DFT results

As measured, FeSi (FeSi type, P213) has a density of 6.171 g/cm³ (X-ray). With r²SCAN, we obtain for iron monosilicide in R-3m, no. 166 a lattice constant a of 3.858 Å, a lattice constant c of 4.727 Å, a density of 6.863 g/cm³, a mean distance to the nearest neighbour of 2.362 Å and a mean distance from Si to its 8 nearest neighbours of 2.363 Å.

With GGA-PBEsol, we obtain for Pt2Ga2Al in P-3m1, no. 164 (on the lattice of Ni2Ga2Al) a resistivity at 300 K of 5 μΩ cm.

With PET-OMat-S (machine-learned potential), we obtain for Ca2CoPtN in P4/mmm a bulk modulus of 89 GPa.

In the lab, unstrained LiZnPO4 (Cc) shows a volume of 12.02 Å³/atom (diffraction). Calculations on lithium zinc phosphate in I-4, no. 82 (-0.5% uniaxial strain along [100]) with MACE-MPA-0 (machine-learned potential) yield a volume of 12 Å³ per atom.